Simulation summary

When TiCl2 in Fmm2 ((010)-plane biaxial strain: +1%) is calculated with HSE06+D3 (remark: doubtful), the hole mass (harmonic mean over directions) is 0.647 m_e.
We ran TASK on YTaN2O in P4mm and found that its mean electron effective mass is 0.31 m_e.
When MnCo4In3 in R-3m ((0001)-plane biaxial strain: +1%) is calculated with DFT-PBEsol, the density of states within about 0.2 eV of the Fermi level is 0.738 states/eV per atom, the spin polarisation near the Fermi level is 14.80 %, the largest spin moment on one atom is 3.221 μB, the energy relative to the unstrained cell is 2.703 meV/atom and the mean in-plane stress, positive in tension is 3.139 GPa.
When B1 ZnPo is calculated with DFT-r2SCAN, the density of states within about 0.2 eV of the Fermi level is 0.523 states/eV per atom, the mean Fermi velocity is 7.153 10⁵ m/s, the shear modulus (Hill average) is 21.41 GPa, the Young's modulus (Hill average) is 56.71 GPa, the energy relative to the zinc blende structure is 271.0 meV/atom and the Poisson's ratio (Hill average) is 0.324.
When Sb3Te4 in P63/m is calculated with DFT (LDA) (remark: doubtful: it relaxed to a cell whose proportions differ from the given one's by over 8%), the density of states within about 0.4 eV of the Fermi level is 0.523 states/eV per atom.
We ran DFT-PBEsol on CuCN2 in P63/mmc and found that its density of states within about 0.2 eV of the Fermi level is 0.712 states/eV per atom.
When CuCNSe in P63mc is calculated with DFT-HSE06, the computed smallest direct gap is 3.142 eV and the median energy of the optical transitions is 6.686 eV.
We ran MACE-MPA-0 (machine-learned potential) on V4Mn in I4/m and found that its elastic constant C44 is 61.15 GPa, its Poisson's ratio (Hill average) is 0.335, its longitudinal speed of sound in a polycrystal is 6.770 km/s, its transverse speed of sound in a polycrystal is 3.371 km/s and its elastic Debye temperature is 482.4 K.
When Li2SnGeS4 in Cm (-1.5% biaxial strain in the (100) plane, other dimensions held) is calculated with DFT (LDA), the mean electron effective mass is 0.43 m_e.
When RbOsF6 in R-3m is calculated with AM05 (remark: doubtful), the hole mass (harmonic mean over directions) is 7.014 m_e.
When HfTiIr2Co2Ga2 in P-4m2 is calculated with PET-OMat-S (machine-learned potential), the formation energy is -0.6 eV/atom.
We ran DFT-HSE06 on Sr2AuAl in Amm2 and found that its bulk modulus is 32 GPa.
When NaZnBiSb in I4/mmm is calculated with r²SCAN+SOC, the density of states within about 0.2 eV of the Fermi level is 0.399 states/eV per atom.
When Cr7Si in I4/mmm is calculated with MACE-MPA-0 (machine-learned potential), the lowest optical phonon at the zone centre (negative if imaginary) is 141.1 cm⁻¹.
When Sr2AlGaSn2H2 in P3m1 (constrained to the Ba2AlGaSn2H2 lattice) is calculated with DFT-PBEsol, the computed band gap is 0.4 eV.
We ran MACE-MPA-0 (machine-learned potential) on Ga3Al2P2Sb3 in I-4m2 and found that its elastic constant C44 is 43.50 GPa, its Poisson's ratio (Hill average) is 0.283, its Vickers hardness (empirical estimate) is 4.677 GPa, its longitudinal speed of sound in a polycrystal is 4.801 km/s, its transverse speed of sound in a polycrystal is 2.639 km/s and its elastic Debye temperature is 296.5 K.
We ran DFT-HSE06 on KRuBi2O6 in R3 (-3.6% biaxial strain in the (0001) plane, other dimensions held) and found that its net magnetic moment is 0.3 μB/atom.
We ran DFT (LDA) on vacancy-ordered double perovskite Rb2SeBr6 in Fm-3m and found that its mean electron effective mass is 0.39 m_e.
When CrO2 in R3m is calculated with r²SCAN+rVV10, the volume is 9 Å³/atom. In the lab, CrO2 (P42/mnm) shows a volume of 9.50 Å³/atom (diffraction).
We ran PET-OMat-S (machine-learned potential) on MnGa2PO8 in Cmmm and found that its volume is 10 Å³/atom.
We ran PBEsol+DMFT on CoNi2Pb in P4/mmm and found that its largest lasting moment of a d shell in the paramagnet is 0.857 μB, its largest instantaneous moment of a d shell is 1.546 μB and its mass enhancement of the quasiparticles is 2.353.
When Ag2CuAl2 in I4/mmm is calculated with DFT-HSE06, the volume is 16 Å³/atom.
When FeCo8 in I4/mmm is calculated with rMS-RPBEl, the density of states within about 0.2 eV of the Fermi level is 0.685 states/eV per atom, the spin polarisation near the Fermi level is -60.64 % and the largest spin moment on one atom is 2.682 μB.
When Co4Pt in I4/m (120-degree spiral spin configuration) is calculated with vdW-DF-cx, the net magnetic moment is 0.0 μB/atom.